compound; space group; system; functional; result; lab value
tetragonal platinum(II) sulfide; -; -0.5% [001] uniaxial strain; GGA-PBEsol; "Voigt–Reuss–Hill shear modulus 33.36 GPa; Young's modulus (Voigt–Reuss–Hill average) 93.25 GPa; elastic constant C11 214.8 GPa; elastic constant C12 66.82 GPa; elastic constant C13 141.8 GPa"; -
rutile-type silica; -; P = 16 GPa; PET-OMAD-S (machine-learned potential); "Voigt–Reuss–Hill shear modulus 226.6 GPa; Young's modulus (Voigt–Reuss–Hill average) 561.4 GPa; elastic constant C11 499.2 GPa; elastic constant C12 293.5 GPa; elastic constant C13 224.7 GPa; elastic constant C33 770.6 GPa"; "SiO2 (P42/mnm) at ambient pressure: shear modulus = 220 GPa (ultrasonic sound velocities), Young's modulus = 531 GPa (ultrasonic sound velocities); SiO2 (stishovite (rutile structure), P42/mnm) at ambient pressure: C12 = 211 GPa (298 K), C13 = 203 GPa (298 K); SiO2 (stishovite, P42/mnm) at ambient pressure: C11 = 466 GPa (Brillouin scattering), C33 = 775 GPa (Brillouin scattering)"
Pb3Se2Te; P-3m1; -; GGA-PBEsol; "Voigt–Reuss–Hill shear modulus 29.01 GPa; Young's modulus (Voigt–Reuss–Hill average) 73.04 GPa; elastic constant C11 87.79 GPa; elastic constant C12 24.81 GPa; elastic constant C13 39.39 GPa"; -
PbFBr; P4/nmm; -; GGA-PBEsol; "Voigt–Reuss–Hill shear modulus 19.01 GPa; Young's modulus (Voigt–Reuss–Hill average) 50.37 GPa; elastic constant C11 80.53 GPa; elastic constant C12 43.88 GPa; elastic constant C13 39.45 GPa"; -